Calculated properties

With rev-vdW-DF2, we obtain for Ge<sub>5</sub>Te<sub>6</sub> (space group R-3m) a density of 6.22 g/cc, a ΔE vs. competing phases of 16 meV/atom and a DOS at the Fermi level of 0.59 per eV per atom.
With r2SCAN, we obtain for the (010) surface of Sr2Zn3(PO4)2(TeO3)2 (space group P21/c) an E<sub>surf</sub> of 0.74 J m-2.
Calculations on beta-GaAlO<sub>3</sub> with r2SCAN yield a high-frequency dielectric constant ε<sub>∞</sub> (r2SCAN) of 3.34.
With rev-vdW-DF2, we obtain for SnB2O3F2 (space group P31m) a V/N of 10.5 Å³/atom.
With HSE06, we obtain for SrCaLaBiO<sub>6</sub> (space group P2<sub>1</sub>) a heat of formation of -2.45 eV/atom.
With HSE06, we obtain for Hg<sub>2</sub>ZnTe<sub>3</sub> (space group Imm2) a calculated band-gap energy of 0.61 eV.
With G0W0 with spin-orbit coupling, we obtain for Zr<sub>3</sub>SnO<sub>8</sub> (space group P-43m) a calculated band-gap energy of 6.07 eV.
With the Boltzmann equation for a metal (on r2SCAN's electron-phonon coupling, with PBEsol's spin-orbit correction), we obtain for Ti3PbN (space group Cmcm) an electron mean free path λ at 300 K (r2SCAN, with any SOC correction) of 3.2 nm, a phonon contribution to the electrical resistivity at 300 K at the r2SCAN level, with any spin-orbit coupling (SOC) correction included of 60.25 uOhm cm, an electrical resistivity of a square nanowire 8 nm wide at 300 K (r2SCAN, with any SOC correction) of 33.4 uOhm cm, an electron Drude lifetime τ<sub>D</sub> at T = 300 K from r2SCAN, with spin–orbit correction if any of 10.0 fs, a maximum-to-minimum directional resistivity ratio of 6.33 and an electrical resistivity due to phonon scattering at 300 K along the least resistive direction of 28.01 uOhm cm.
Calculations on V<sub>6</sub>C<sub>2</sub>N (space group P-31m) with linear response in r2SCAN yield an electron-phonon coupling constant λ of 0.38.
Calculations on Ti<sub>2</sub>Ga<sub>3</sub>Al (space group Cmmm) with isotropic Eliashberg theory in r2SCAN yield a T<sub>c</sub> from the isotropic Eliashberg equations using r2SCAN with any SOC correction applied of 0.0 K.
Calculations on LaY<sub>2</sub>Ni (space group Pnma) with r2SCAN yield a density of 5.52 g/cc, a ΔE vs. competing phases of 5 meV/atom, an energy of cohesion of 4.40 eV/atom and a DOS at the Fermi level of 0.66 per eV per atom.
With r2SCAN, we obtain for Sc<sub>2</sub>Hf<sub>3</sub>N<sub>4</sub> (space group P-3m1) a shear modulus G of 144 GPa and a Young's modulus of 354 GPa.
Calculations on Al<sub>2</sub>AsP (space group I-42d) with r2SCAN+rVV10 yield a compression modulus of 85 GPa.
Calculations on the (112) surface of ZrW7 (space group P4/mmm) with r2SCAN yield an electron work function of 4.65 eV.
When SiC (P63mc) is measured, the volume is 10.34 Å³/atom (diffraction). Calculations on 2H-SiC with r2SCAN yield a V/N of 10.3 Å³/atom.
Calculations on Zn<sub>3</sub>In<sub>2</sub>Te<sub>6</sub> (space group C2) with r2SCAN+U yield a magnetization M of 0.00 μB/atom.